First-principles data

[HISS] Pd2AsTe3 (P-3m1): density of states within about 0.4 eV of the Fermi level = 0.303 states/eV per atom
[MACE-MPA-0 (machine-learned potential)] monoclinic Ru2LiNaSe6 (C2): shear modulus (Hill average) = 13.10 GPa, Young's modulus (Hill average) = 34.80 GPa, Poisson's ratio (Hill average) = 0.328, longitudinal speed of sound in a polycrystal = 3.063 km/s, transverse speed of sound in a polycrystal = 1.549 km/s, elastic Debye temperature = 186.0 K
[r²SCAN] pyrite-type GeN2, -3% [111] uniaxial strain: theoretical smallest direct gap = 3.626 eV
[LDA] β-SnSe (Cmcm) (remark: doubtful: it includes the strain energy of another functional's geometry): energy relative to the Pnma structure = 0.21 meV/atom
[M06-SX] Ca3MoO6 (C2/m): theoretical band gap = 4.33 eV
[r²SCAN] Hf2WAl2Ga (C2/m), +6.75% shear strain between [001] and [010]: density of states within about 0.2 eV of the Fermi level = 0.564 states/eV per atom, energy relative to the unstrained cell = 22.62 meV/atom, shear stress = 6.168 GPa
[PBEsol] rhombohedral GaBiCl6 (R-3): formation energy = -1.04 eV/atom
[PBEsol] Nb5Se4 (I4/m), +0.75% uniaxial strain along [100]: volume = 18.4 Å³/atom
[MACE-MPA-0 (machine-learned potential)] cubic Y4CaSrO8 (F-43m): longitudinal speed of sound in a polycrystal = 6.158 km/s, transverse speed of sound in a polycrystal = 3.143 km/s, elastic Debye temperature = 410.1 K
[MACE-MPA-0 (machine-learned potential)] C40 TaSi2 (P6422), -1% [11-20] uniaxial strain: volume = 14.4 Å³/atom; vs measured: unstrained TaSi2 (P6422): volume = 14.47 Å³/atom (diffraction)
[r²SCAN] MoSeTe, two-dimensional (2D) nanosheet (remark: doubtful): electron affinity = 3.61 eV
[PET-OMat-S (machine-learned potential)] hexagonal Al6CuSb2 (P-62m): volume = 19.7 Å³/atom
[r²SCAN] tetragonal CuCoY2 (P4/mmm) (remark: not the ground state): longitudinal speed of sound in a polycrystal = 4.548 km/s, transverse speed of sound in a polycrystal = 2.548 km/s, elastic Debye temperature = 309.9 K
[r²SCAN] tetragonal AlCu3Te4 (I-42m), +2% axial strain along [001] at fixed cross-section: mean distance to the nearest neighbour = 2.577 Å, shortest distance from Te to its first shell of neighbours = 2.564 Å, longest distance from Te to its first shell of neighbours = 2.648 Å
[PBEsol] trigonal Sn6N6TeS2 (P-31m): volume = 15.8 Å³/atom
[mBEEF] monoclinic Ge2H8NO2P (P21/c): theoretical band gap = 3.80 eV